## Ag5Mn4Ga5CrTe15 [Cm], temperature: 300
r2SCAN meta-GGA results
Γ_4ph/Γ_total of heat-carrying phonons (r2SCAN, 300 K): 21 %
κ-weighted median phonon MFP (r2SCAN, BTE, 300 K): 82.8 nm

## Sb2As2Te9 [C222_1], non-spin-polarized
r2SCAN meta-GGA results
theoretical energy gap: 0.49 eV

## LaAl2Si2 [P-3m1]
r2SCAN meta-GGA results
ΔHf: -0.46 eV per atom

## RbTlCdSe3 [Cmcm]
r2SCAN+rVV10 results
density: 6.00 g/cm^3
E_compound − E_competing phases: 87 meV per atom
cohesive energy (E_coh): 2.80 eV per atom

## Sc2Zr2GeO6(BO3)2 [C2]
r2SCAN meta-GGA results
net spin moment: 0.00 μ_B/atom

## KLaTe2 [R-3m]
r2SCAN+rVV10 results
net spin moment: 0.00 μ_B/atom

## HgBeTe2 [I-42d], carriers: electrons
PBEsol, with HSE06's band energies results
mobility of electrons along the most favourable axis, calculated with full matrix elements: 310 cm2/V·s
electron mobility perpendicular to the c axis in a tetragonal, trigonal or hexagonal crystal: 310 cm2/V·s
electron mobility weighted by the density-of-states effective mass to the power 3/2: 43 cm2/V·s
electron momentum scattering time: 40 fs
n-type Seebeck coefficient magnitude predicted by that model for 10¹⁸ carriers/cm³: 350 uV/K
n-type density-of-states effective mass from HSE06 bands: 0.30 m0

## NaLi2P [Fm-3m]
r2SCAN+rVV10 results
elastic shear modulus: 32 GPa
elastic modulus: 77 GPa

## BaSrSi [F-43m], (110) facet
r2SCAN+rVV10 results
specific surface energy: 0.59 J/m2

## Sr2OBr2 [Ibam]
G0W0 from r2SCAN (with r2SCAN's spin-orbit coupling added) results
theoretical minimum direct band gap (G0W0+SOC): 5.53 eV
theoretical G₀W₀+SOC gap difference Eg(direct) − Eg(fundamental): 0.03 eV

## Sr3PtGe2Te3O18 [P312], temperature: 300
Boltzmann equation in PET-MAD, on a structure that the potential relaxed and DFT didn't results
four-phonon scattering rate normalized to the total rate for heat-carrying phonons at 300 K (BTE with MLP force constants): 3.5 %
MLIP-BTE mean free path Λ50 at 50% thermal conductivity accumulation at 300 K: 24.8 nm
lattice contribution to the a-axis thermal conductivity at 300 K (MLFF + BTE): 7.23 W m⁻¹ K⁻¹
MLIP-based phonon thermal conductivity in the b direction at 300 K from Boltzmann transport theory: 7.23 W m⁻¹ K⁻¹
κph ∥ c (300 K, BTE, ML potential): 2.99 W m⁻¹ K⁻¹

## BaLa2MnS5 [I4/mcm]
r2SCAN meta-GGA results
elastic shear modulus: 32 GPa
elastic modulus: 81 GPa

## ordered ZnSb0.5As0.5 [P2_12_12_1], temperature: 600, bands: hse06, carriers: electrons, doping: 19
perturbation theory (r2SCAN) results
ε∞ (AMSET input): 20.0

## CrTi2V2O8 [P1]
r2SCAN+U results
density: 4.74 g/cm^3
E_compound − E_competing phases: 39 meV per atom

## B-Ta2O5, non-spin-polarized
r2SCAN+U results
atomic volume: 12.0 Å³ per atom
expt.: Ta2O5 (Pmmm): volume 12.73 Å³/atom (diffraction)

## Nb4C2NCl2 [P-3m1]
vdW-DF3-opt2 results
density: 6.44 g/cm^3
E_compound − E_competing phases: 56 meV per atom
N(EF): 0.37 per eV per atom

## AgCu2TaTe4 [P-42m], temperature: 600, bands: hse06, carriers: electrons, doping: 19
AMSET without the carriers' screening of phonons (r2SCAN's bands fitted to HSE06's, with spin-orbit coupling) results
electron mobility at 600 K (AMSET): 26 cm2/V·s
second-best-axis μn at 600 K computed with AMSET: 30 cm2/V·s
ratio of POP to total scattering rate for electrons in the pristine crystal at T = 600 K: 80 %
intrinsic electron–polar-phonon scattering rate at 600 K: 37.6 per ps
electron mobility at n = 10¹⁹ cm⁻³ and 600 K (AMSET): 17 cm2/V·s
electrical conductivity at an electron concentration of 10¹⁹ cm⁻³ and 600 K (AMSET): 28 S/cm

## Ag2CdSiS4 [I-42m]
HSE06 hybrid DFT results
theoretical energy gap: 2.10 eV
expt.: Ag2CdSiS4 (Pmn21): band gap 2.56 eV (powder, diffuse reflectance)

## Ti3Ru5B2 [P4/mbm]
r2SCAN meta-GGA results
elastic shear modulus: 129 GPa
elastic modulus: 332 GPa

## MoGe2 [P6222], temperature: 300
Boltzmann equation in PET-MAD, on a structure that the potential relaxed and DFT didn't results
remark: without scattering by electrons
average phonon thermal conductivity at 300 K from Boltzmann transport with an ML potential: 6.46 W m⁻¹ K⁻¹
highest principal lattice thermal conductivity at 300 K from the Peierls–Boltzmann equation with a machine-learned force field: 9.65 W m⁻¹ K⁻¹
lowest directional lattice thermal conductivity at 300 K from the Boltzmann transport equation with a machine-learning interatomic potential: 4.87 W m⁻¹ K⁻¹
lattice thermal conductivity anisotropy ratio κ_max/κ_min at 300 K (BTE, machine-learned potential): 1.98
isotropic average of κl at 300 K in the absence of isotopic disorder (MLFF-based Boltzmann transport calculation): 6.98 W m⁻¹ K⁻¹
lattice contribution to the a-axis thermal conductivity at 300 K (MLFF + BTE): 4.87 W m⁻¹ K⁻¹

## Pt3IrS8 [P2/m], temperature: 300
r2SCAN meta-GGA results
lattice thermal conductivity κL in the c direction at 300 K from the phonon BTE with the r2SCAN functional: 6.31 W m⁻¹ K⁻¹

## Ge2AsSe2 [R-3m]
r2SCAN+rVV10 results
ΔHf: -0.15 eV per atom

## CsTi2SbO6 [P2_1/m]
r2SCAN meta-GGA results
ΔHf: -2.66 eV per atom

## YMnTe4 [P4/nmm], transition: Néel
r2SCAN+rVV10 fit to orders results
T_N^MF (total-energy mapping): 1226 K
θCW (fit to energies of magnetic configurations): -2117 K
spin-wave bandwidth (total-energy mapping method): 127 meV
spin-wave velocity vsw from exchange constants fitted to different magnetic orders: 38.5 km/s

## Pb3O2(SO4) [P21/m], (100) surface
r2SCAN meta-GGA results
specific surface energy: 0.29 J/m2

## GeWO4 [Pna21]
r2SCANh results
theoretical energy gap: 2.15 eV

## Ni3CuBe4 [Im-3m]
r2SCAN meta-GGA results
net spin moment: 0.00 μ_B/atom

## La2Ga3AlN6 [P1]
r2SCAN meta-GGA results
ion-clamped dielectric constant: 6.13
frequency of the softest optical mode at the Brillouin-zone center: 93 cm^-1
top of the phonon spectrum at Γ with the LO–TO correction applied: 755 cm^-1
mean polar phonon frequency: 190 cm^-1

## SrWO4 [P2_1/c], temperature: 300
Boltzmann equation in r2SCAN+U results
mean phonon thermal conductivity κph at 300 K calculated using r2SCAN with a Hubbard U correction: 1.16 W m⁻¹ K⁻¹
lowest directional κL at 300 K (r2SCAN+U, phonon BTE): 0.89 W m⁻¹ K⁻¹
ratio of κph along the most conductive direction to that along the least conductive (300 K, Boltzmann equation, r²SCAN+U): 1.50
average frequency-normalised phonon broadening at 300 K at the r2SCAN+U level: 3.8 %
relative contribution of phonon coherences to the lattice thermal conductivity at 300 K (BTE, r2SCAN+U): 43.34 %
expt.: SrWO4 (I41/a): thermal conductivity 3 W/(m K) (single crystal, 298 K)

## Gd4MgRu [F-43m]
r2SCAN meta-GGA results
net spin moment: 5.15 μ_B/atom

## YScTe2Se2 [P2_1/c], temperature: 600, bands: hse06, carriers: electrons, doping: 19
phonons at Γ and the response to a field (r2SCAN) results
relative permittivity εr (static, AMSET input): 26.7
effective polar-optical-phonon (POP) energy: 24 meV

## MgAl2SnS5 [P-3m1]
r2SCAN+rVV10 results
atomic volume: 21.9 Å³ per atom